When Sr2CuAu3Ga4 (P-4m2) is calculated with r²SCAN, the electronic DOS at the Fermi energy is 0.43 per eV per atom.
We ran r²SCAN on La3Pd9PtB2 (P-3m1) and found that its real permittivity ε′ at 633 nm is -0.48 and its dielectric loss factor ε″ at 633 nm wavelength is 18.
We ran r2SCAN+rVV10 on C₅H₁₁CuN₃O₃ (P1̄) and found that its volume is 8 Å^3/atom. In the lab, it shows a volume of 9.16 Å³/atom (298 K, diffraction).
When Mg₄Ag₃In (P4/mmm) is calculated with r²SCAN, the unscreened free-carrier plasma energy ħω_p is 7.15 eV, the lowest bare plasma energy over all polarisations is 7.02 eV, the lowest-energy plasmon is 9.85 eV, the LSPR quality factor −ε′/ε″ (λ = 633 nm) is 1.5, the solar energy absorption of an opaque layer is 19 % and the luminous transmittance of a 10 nm thick film is 19 %.
We ran r2SCAN+rVV10 on Cs₄AgAuP₂ (C2/m) and found that its minimum gold–phosphorus bond distance d_min is 2.41 Å, its minimum silver–phosphorus bond distance d_min is 2.44 Å and its minimum cesium–phosphorus bond distance d_min is 3.64 Å.
We ran r2SCAN shifted to the HSE06 gap on LuSb2O4Cl (P4/mmm) and found that its computed onset–gap separation (E_onset − E_gap) is 0.70 eV, its E_onset (direct absorption, α = 10/μm) is 4.05 eV, its coefficient of direct absorption for 589 nm light is 0.00 per μm and its ideal PCE at 0.5 μm absorber thickness (direct transitions only) is 7.7 %.
We ran r²SCAN on Sc₆Si₂TeSe₃ (C2/m) and found that its unscreened free-carrier plasma energy ħω_p is 3.36 eV, its lowest bare plasma energy over all polarisations is 2.66 eV, its lowest-energy plasmon is 17.27 eV, its solar energy absorption of an opaque layer is 59 %, its luminous transmittance of a 10 nm thick film is 41 % and its spectral extent of optical hyperbolicity is 0.00 eV.
We ran r2SCAN+U on Rb₃Zn₂NiF₉ (P3̄m1) and found that its Ni quadrupolar coupling constant C_Q (absolute value) is 0.037 MHz and its highest pure quadrupole resonance frequency of nickel is 0.019 MHz.
We ran r2SCAN+U on ferrosilite (FeSiO₃) (Pbca) and found that its avg. Bader vol. (Fe) is 10.0 Å3, its avg. Bader vol. (Si) is 2.8 Å3 and its avg. Bader vol. (O) is 14.1 Å3.
When RbMn₃FeO₈ (Cm) is calculated with r2SCAN+U, the b-axis hole mass m_h,b is 2.3 m0.
When C12H10N2S6 (P-1) is calculated with r2SCAN+rVV10, the electron effective mass along b is 4.1 m0.
When Ti₅RhPd₄ (P4/mmm) is calculated with r²SCAN, the relative change in magnetic moment per unit volumetric strain, (dM/M)/(dV/V) is 1.18 and the modulus of hydrostatic compression is 170 GPa.
We ran r2SCAN+rVV10 on ZrTeSeS (P2₁/m) and found that its ρ × λ (worst axis) is 877 ×10⁻¹⁶ Ω m².
We ran r²SCAN on Bi6ScNb3O18 (P1) and found that its avg. Bader vol. (Bi) is 18.6 Å3, its avg. Bader vol. (Sc) is 8.6 Å3, its avg. Bader vol. (Nb) is 9.3 Å3 and its avg. Bader vol. (O) is 13.5 Å3.
When C₁₅H₉Br₃N₂O₄S (P1̄) is calculated with r2SCAN+rVV10, the number of 2p electrons per nitrogen atom in filled states is 3.9, the VBM-referenced center of mass of the occupied N 2p partial DOS is -5.75 eV, the number of 3p electrons per sulfur atom in filled states is 1.6, the VBM-referenced center of mass of the occupied S 3p partial DOS is -7.69 eV, the number of 4p electrons per bromine atom in filled states is 5.0 and the VBM-referenced center of mass of the occupied Br 4p partial DOS is -2.61 eV.
When ordered SrIn₁.₅Al₀.₅ (Cm) is calculated with r²SCAN, the volume is 29 Å^3/atom.
When HfZrCN (R3m) is calculated with r²SCAN, the zz component of the Hf electric-field-gradient tensor in its principal axis system is 2.04 ×10²¹ V/m², the asymmetry parameter η of the Hf EFG tensor is 0.00, the Hf quadrupolar coupling constant C_Q (absolute value) is 166 MHz, the highest pure quadrupole resonance frequency of hafnium is 35.7 MHz, the zz component of the Zr electric-field-gradient tensor in its principal axis system is -0.02 ×10²¹ V/m² and the zz component of the C electric-field-gradient tensor in its principal axis system is 0.15 ×10²¹ V/m².
When Sc₂H₄S (R3̄m) is calculated with HSE06, the computed band gap E_g is 0.2 eV.
When HfAuGe₂ (P4/nmm) is calculated with r²SCAN, the ρ_calc is 12.1 g/cm3.
We ran r²SCAN on Y3Rh9Zn3Si2 (P-62m) and found that its absorptive part of the interband relative permittivity at 0.5 eV is 108, its absorptive part of the interband relative permittivity at 0.75 eV is 52, its absorptive part of the interband relative permittivity at 1 eV is 34, its absorptive part of the interband relative permittivity at 1.25 eV is 28, its absorptive part of the interband relative permittivity at 1.5 eV is 19 and its absorptive part of the interband relative permittivity at 2 eV is 21.
We ran r2SCAN+U on AgCoPO₄ (I4̄) and found that its avg. Bader vol. (Ag) is 20.9 Å3, its avg. Bader vol. (Co) is 11.8 Å3, its avg. Bader vol. (P) is 2.8 Å3 and its avg. Bader vol. (O) is 15.5 Å3.
We ran r²SCAN on Ti2NiIr (Fm-3m) and found that its Drude plasma frequency is 4.38 eV, its RMS Fermi velocity is 3.51 ×10⁵ m/s and its bulk resistivity × electron mean free path is 9.31 ×10⁻¹⁶ Ω m².
When La₂Pd₃ZnGa₄ (P4̄m2) is calculated with r²SCAN, the ΔH_f is -0.8 eV per atom.
We ran r2SCAN+rVV10 on C₈H₈Br₂CdN₂S₂ (P1̄) and found that its 44 component of the elastic stiffness tensor in Voigt notation is 13.6 GPa, its 55 component of the elastic stiffness tensor in Voigt notation is 4.3 GPa, its 66 component of the elastic stiffness tensor in Voigt notation is 4.1 GPa, its 14 component of the elastic stiffness tensor in Voigt notation is 1.3 GPa, its 15 component of the elastic stiffness tensor in Voigt notation is 2.3 GPa and its 16 component of the elastic stiffness tensor in Voigt notation is 0.5 GPa.